| formula | space group | system | lab value | theory | remark | result |
|---|---|---|---|---|---|---|
| α-uranic oxide | P-3m1 | - | UO3 (P21): band gap = 2.17 eV (experimental value quoted from Idriss) | rVV10+U | - | calculated smallest direct gap 1.920 eV |
| MnPd2In | Fm-3m | (110) surface, 8.9 Å film | - | DFT (PBEsol) | - | surface energy 1.3 J/m² |
| MgF2 | Pbcn | (010) surface, 11.1 Å film | - | DFT-LDA | doubtful: it includes the strain energy of another functional's geometry | surface energy 1.0 J/m² |
| Ta4SiC2 | Cmcm | - | - | r2SCAN meta-GGA | - | lattice constant a 3.283 Å; lattice constant b 10.39 Å; lattice constant c 11.02 Å |
| Sr3LaPt8 | Cm | - | - | HISS | - | density of states within about 0.4 eV of the Fermi level 0.503 states/eV per atom |
| Pt6Cu5Sb | Immm | - | - | DFT (PBEsol) | - | bulk modulus 215 GPa |
| YFBr2 | - | Te substitutional on Br (Te_Br) in a sheet, on 1 of 18 sublattice sites | - | DFT-LDA | - | calculated gap between filled and empty levels 0.526 eV |
| Cr4ZnC2P | P-6m2 | (11-20) surface, 5.7 Å film | - | r2SCAN meta-GGA | doubtful | density of states within about 0.2 eV of the Fermi level 0.649 states/eV per atom; spin polarisation near the Fermi level 21.98 %; largest spin moment on one atom 2.940 μB |
| (11-20) Cs2PbF6 surface | P-3m1 | 12.8 Å thick film | - | GAM | - | calculated smallest direct gap 3.704 eV |
| ordered AuAlS0.5Te1.5 | P1 | - | - | DFT (PBEsol) | - | hole mass (harmonic mean over directions) 0.930 m_e |
| K3SiTe3 | C2/m | B substituting for Si, 1 in 4 | - | r²SCAN+D4 | - | net spin moment of the cell 1 μB; largest spin moment on one atom 0.175 μB |
| Au2SnBi | - | slab model of the (001) surface, ~8 Å slab cut parallel to {10-10} of the hexagonal parent structure, with In occupying the outermost Bi sites | - | HSE06 hybrid DFT | - | calculated band gap 0.0 eV |
| ordered Sc0.5Ga0.5N | R-3m | neutral Sc monovacancy (V_Sc), 28-atom supercell | - | BEEF-vdW | doubtful: the moment doesn't fit the electron count, so bands are partly filled on this k-mesh | net spin moment of the cell 1.855 μB; largest spin moment on one atom 0.176 μB |
| Hf3TiCr2Ir2 | I4mm | - | - | optPBE-vdW | - | energy of formation -0.5 eV per atom |
| Ta5Cu | P-1 | - | - | MS-B86bl | - | calculated band gap 0.0 eV |
| Mg3S2Se | Cm | - | - | DFT (PBEsol) | - | hole mass (harmonic mean over directions) 0.637 m_e |
| Y3Ag3Ga8 | C2/m | Ca substitutional on Y (Ca_Y) (17-fold site), on 1 of 6 sublattice sites | - | r2SCAN meta-GGA | - | lattice constant a 13.57 Å; lattice constant b 9.560 Å; lattice constant c 4.283 Å; mean distance from the doped site to its 17 nearest neighbours 3.268 Å; change in volume per atom 0.274 % |
| ordered HfSn0.5Ge0.5O4 | Pm | Ta substitutional on Sn (Ta_Sn), on 1 of 4 sublattice sites | - | r2SCAN meta-GGA | - | lattice constant a 4.698 Å; lattice constant b 3.154 Å; lattice constant c 9.427 Å; mean distance from the doped site to its 6 nearest neighbours 2.031 Å; change in volume per atom 0.132 % |
| K2NiBr5 | I4mm | neutral Ni vacancy, 32-atom cell | - | HSE06 hybrid DFT | doubtful: the run may have ended in a false, metastable or unconverged electronic or spin state | calculated gap between filled and empty levels 0.000 eV; largest spin moment on one atom 1.403 μB |
| HfTiSb | P4/nmm | Sn substitutional on Sb (Sn_Sb), on 1 of 8 sublattice sites | - | TM | - | density of states within about 0.4 eV of the Fermi level 0.647 states/eV per atom |
| ZnAlGaSe4 | Imma | - | - | B3PW91 | - | calculated band gap 1.8 eV |
| TaNiGe | Pnma | (001) surface, 7.1 Å film | - | DFT (PBEsol) | - | density of states within about 0.2 eV of the Fermi level 0.912 states/eV per atom |
| Pt2PdTe3Se3 | P31m | - | - | DFT-LDA | doubtful: it includes the strain energy of another functional's geometry | energy of mixing from Pt2PdTe6 and Pt2PdSe6 in the P-31m structure 8.556 meV/atom |
| Ti3V2CN4 | I4mm | neutral Ti monovacancy (v_Ti) (site 3 of 3), 50-atom supercell | - | HSE03 | - | density of states within about 0.4 eV of the Fermi level 0.393 states/eV per atom |
| Mg2AgGaS4 | Fmm2 | - | - | evGW0@r²SCAN | - | calculated band gap 3.7 eV |
| Ga3B5N4As4 | Cm | - | - | r2SCAN meta-GGA | - | lattice constant a 20.83 Å; lattice constant b 2.973 Å; lattice constant c 6.548 Å |
| β-sodium azide | - | neutral O in an interstitial position (O_i), 32-atom supercell | - | r2SCAN meta-GGA | - | largest shift of a host atom 1.228 Å |
| ordered Ca4Sb2.5P0.5 | I-4 | neutral Sb monovacancy (V_Sb) (site 2 of 2), 28-atom supercell | - | GAM | - | density of states within about 0.4 eV of the Fermi level 0.366 states/eV per atom |
| (010) ordered Zr0.5Ti0.5Si0.5Ge0.5 surface | Pm | 16.6 Å thick film | - | r2SCAN meta-GGA | - | mean distance to the nearest neighbour 2.561 Å; distance between the film's outermost nuclei 15.14 Å; shortest distance between two atoms 2.450 Å |
| In3As2P | Cmc21 | - | - | DFT-LDA | doubtful: it includes the strain energy of another functional's geometry | energy of formation -0.2 eV per atom |
| PtNiCu6 | C2/m | - | - | EAM (force field) | - | bulk modulus 148 GPa |
| ordered W0.5Mo0.5 | Amm2 | - | - | LDA (VWN) | - | density of states within about 0.2 eV of the Fermi level 0.560 states/eV per atom |